* (100) Ag3Sn surface (Pmmn), film 4.8 angstroms in thickness: PW91 WF 4.3 eV
* beta-MoB2 (R-3m), (11-20) surface, 4.5 Å film: r²SCAN WF 4.9 eV
* FeB (iron monoboride) (Pnma), (001) surface plane, film 7.9 angstroms in thickness: LDA WF 5.1 eV; vs expt.: FeB (Pnma): work function = 3.6 eV
* NaHg2, (10-10) film, about 14 Å thick, with Al for the outermost Hg: GGA-PBEsol WF 4.1 eV
* (010) C3MoNbW surface (Amm2), film 8.9 angstroms in thickness: GGA-PBEsol WF 4.2 eV
* (110) AuCoZn2 surface (P4/mmm), film 4.4 angstroms in thickness: GGA-PBE WF 4.5 eV
* (11-20) AuCoSi4 surface (R-3m), film 3.9 angstroms in thickness: GGA-PBEsol WF 4.7 eV
* (111) face-centered cubic rhodium surface, film 6.6 angstroms in thickness: vdW-DF-C09 WF 5.1 eV; vs expt.: work function = 5.46 eV (single crystal, (111) face, recommended value from a review of measurements)